orthorhombic HfTi2Ta3N6 (Pmm2), +1.5% [001] uniaxial strain; CHGNet 0.3.0 (machine-learned potential); ΔE vs. the undeformed cell: 0.647 meV/atom; stress along the uniaxial loading direction (positive for tension): 1.321 GPa
rhombohedral SrTiNi2Bi2 (R3m), -0.8% (0001) biaxial strain; PBEsol; unit-cell parameter a: 4.336 angstrom; c-axis lattice parameter: 24.13 angstrom; volumetric mass density: 8.504 g cm⁻³; average nearest-neighbour interatomic distance: 2.575 angstrom; minimum first-shell distance around Ti: 2.304 angstrom; longest Ti bond length in the first coordination shell: 2.304 angstrom
tetragonal In2AlNSb2 (I-4m2), -3% (001) biaxial strain; LAK; avg. in-plane stress (+ = tension): -2.446 GPa
hexagonal tungsten monocarbide (P-6m2), using the WN cell parameters; revPBE; DOS within ~0.2 eV of EF: 0.125 states/eV per atom
monoclinic HfNbO4 (P21/c); PBEsol; volumetric mass density: 7.719 g cm⁻³; average nearest-neighbour interatomic distance: 2.038 angstrom; unit-cell parameter a: 5.711 angstrom; unit-cell parameter b: 4.797 angstrom; c-axis lattice parameter: 5.771 angstrom; conventional unit-cell parameter β: 114.1 degrees
rhombohedral ordered Hf0.4Ti0.6N (R-3m), +2% (0001) biaxial strain; LDA; DOS within ~0.2 eV of EF: 0.405 states/eV per atom
B31 nickel monosilicide; PBE; average volume per atom: 12 Å³ per atom; vs experimental value: volume = 12.09 Å³/atom (diffraction)
tetragonal CeAgCuGe2 (I-4m2), -0.5% (001) biaxial strain; PET-OMat-S (machine-learned potential); average volume per atom: 19 Å³ per atom
TiS (P-6m2), +1% uniaxial strain along [0001]; PBE; average volume per atom: 15 Å³ per atom; vs experimental value: unstrained TiS (R-3m): volume = 14.86 Å³/atom (diffraction)
orthorhombic AuTe2I (Pmma), sheared by +3% between the [010] and [100] axes; PBEsol; ΔE vs. the undeformed cell: 0.496 meV/atom; τ: 0.174 GPa
trigonal Ga2AlP2As (P3m1); PET-OMAD-S (machine-learned potential); average volume per atom: 21 Å³ per atom
orthorhombic BaMg14Ga (Amm2), +1% (010) biaxial strain; LDA; longest Mg bond length in the first coordination shell: 3.466 angstrom; strain component in the direction normal to (010): -0.823 %
HfZrNiP (P21/m); PW91; DOS within ~0.2 eV of EF: 0.725 states/eV per atom
tetragonal SnPbSi14 (P-42m); PBEsol (remark: without LO-TO splitting); highest optical phonon frequency at Γ: 460 1/cm
monoclinic HfSnS2Se2 (P2/m); PBE+D3(BJ); unit-cell parameter a: 5.917 angstrom; unit-cell parameter b: 3.700 angstrom; c-axis lattice parameter: 6.466 angstrom; volumetric mass density: 6.093 g cm⁻³; average nearest-neighbour interatomic distance: 2.602 angstrom; conventional unit-cell parameter β: 91.77 degrees
tetragonal Sr3HfTi2O9 (P4/mmm), 4 GPa; PBE; ΔV/V0: -2.293 %
rhombohedral ordered Zr0.4Ti0.6N (R-3m), +1.5% (0001) biaxial strain; PBEsol; unit-cell parameter a: 3.128 angstrom; c-axis lattice parameter: 37.18 angstrom; volumetric mass density: 6.264 g cm⁻³; average nearest-neighbour interatomic distance: 2.171 angstrom; minimum first-shell distance around N: 2.145 angstrom; longest N bond length in the first coordination shell: 2.249 angstrom
rhombohedral ordered Mg0.5Zn0.5O (R-3m), +1% (0001) biaxial strain; PBEsol; unit-cell parameter a: 3.037 angstrom; c-axis lattice parameter: 14.52 angstrom; volumetric mass density: 5.224 g cm⁻³; average nearest-neighbour interatomic distance: 2.123 angstrom; minimum first-shell distance around Mg: 2.115 angstrom; longest Mg bond length in the first coordination shell: 2.115 angstrom
orthorhombic dicobalt germanide (Pnma), +1% (010) biaxial strain; PBE; total magnetic moment per atom: 0.3 μ_B/atom
TiMoS4 (P-6m2), +1.5% uniaxial strain along [1-100], other dimensions held; PBE+D3(BJ); average nearest-neighbour interatomic distance: 2.414 angstrom; minimum first-shell distance around Ti: 2.412 angstrom; longest Ti bond length in the first coordination shell: 2.415 angstrom
cubic SrBaRu2O6 (Fm-3m), -1.5% (001) biaxial strain; AM05 (remark: doubtful); maximum local spin moment: 1.018 μB
hexagonal ReSSe (P-6m2); PBE+D3(BJ); elastic stiffness c33: 72.86 GPa; elastic stiffness c44: 25.39 GPa
orthorhombic TaTiN2 (Imm2); PBE; DOS within ~0.2 eV of EF: 0.683 states/eV per atom; ⟨vF⟩: 2.412 10⁵ m/s
RbCuMnN2 (P-4m2); PBE; volumetric mass density: 4.605 g cm⁻³; average nearest-neighbour interatomic distance: 2.191 angstrom; unit-cell parameter a: 3.616 angstrom; c-axis lattice parameter: 6.396 angstrom; mean bond length between the Mn site and its 4 nearest neighbours: 1.999 angstrom